HSE06 hybrid DFT gives InGaPAs (R3m) a calculated smallest direct gap of 1.146 eV.
HSE06@PBE predicts that Zn2GeSiN4 (Pc) has a calculated smallest direct gap of 4.113 eV.
PBE+D2 gives ordered RbCl0.8I0.2 (P4/mmm, tetragonal) (0.5 GPa) a calculated smallest direct gap of 3.997 eV.
GW (G₀W₀@PBE) predicts that HfSiC2 (P6_3mc, hexagonal) has a calculated smallest direct gap of 1.465 eV.
revPBE gives tetragonal perovskite lead titanate (uniaxial strain ε = +1.6% along [001]) a calculated smallest direct gap of 2.872 eV.
PBE+D3(BJ) gives ordered InSe0.75S0.25 (P3m1, trigonal) a calculated smallest direct gap of 0.472 eV.
GGA-PBE predicts that TiZrHfGeO8 (I-4, tetragonal) has a calculated smallest direct gap of 3.473 eV.
GW (G₀W₀@PBE) gives Al2O3 (R3m) a calculated smallest direct gap of 6.316 eV. Experiment gives Al2O3 (α, R-3c) a band gap of 8.7 eV (single crystal).
HSE03 predicts that SnGe2O6 (C222) has a calculated smallest direct gap of 4.026 eV.
PBE+D3(BJ) gives PtHfSe4 (P2/m, monoclinic) (remark: doubtful: the gap is so narrow that the bands may be crossed or inverted) a calculated smallest direct gap of 0.466 eV.
r2SCAN meta-GGA predicts that Mg2CdCaS4 (Cm) has a calculated smallest direct gap of 3.110 eV.
vdW-DF predicts that lead zirconate (Amm2, orthorhombic) (-2% (001) biaxial strain) has a calculated smallest direct gap of 3.106 eV.
GW (G₀W₀@LDA) predicts that hafnium germanate (Cmmm, orthorhombic) has a calculated smallest direct gap of 3.335 eV.
HSE06@PBE gives ordered HfS0.5Se1.5 (P-3m1, trigonal) (12% unlike-species pairs, P-3m1 ordering) a calculated smallest direct gap of 2.126 eV. Experiment gives HfS0.5Se1.5 (alloy, P-3m1) a band gap of 1.35 eV (300 K, optical absorption edge).
HSE06@PBE gives NaHZnSiO4 (P2_12_12_1, orthorhombic) a calculated smallest direct gap of 5.415 eV.
HSE06@PBE gives ordered Ga0.5Al0.5N (Pm, monoclinic) (-2.4% (010) biaxial strain) a calculated smallest direct gap of 4.469 eV.
HSE06@PBE predicts that W2MoO9 (Cmmm) (-1% biaxial strain in the (010) plane) has a calculated smallest direct gap of 2.573 eV.
PBE+D3(BJ) gives AlB7N8 (Cmm2, orthorhombic) (uniaxial strain ε = -1.5% along [100]) a calculated smallest direct gap of 4.041 eV.
GGA-PBEsol predicts that TiSi2O6 (C2, monoclinic) (uniaxial strain ε = +2% along [010]) has a calculated smallest direct gap of 4.321 eV.
GW (G₀W₀@PBEsol) predicts that ordered Sn0.5Ge0.5S (P2_1/m, monoclinic) has a calculated smallest direct gap of 1.322 eV.
HSE06@PBE predicts that KNbO3 (Pm-3m) (+1.5% biaxial strain in the (001) plane) (remark: doubtful: a single step from semilocal orbitals may not be sound here) has a calculated smallest direct gap of 3.986 eV.
HSEsol+SOC gives AlBN2 (R3m, rhombohedral) a calculated smallest direct gap of 5.287 eV.
HSE06 hybrid DFT predicts that Ti3WTe8 (P-6m2, hexagonal) has a calculated smallest direct gap of 1.041 eV.
GLLB-SC predicts that ordered Hf0.5Ti0.5O2 (C2, monoclinic) (-1% (001) biaxial strain) has a calculated smallest direct gap of 4.841 eV.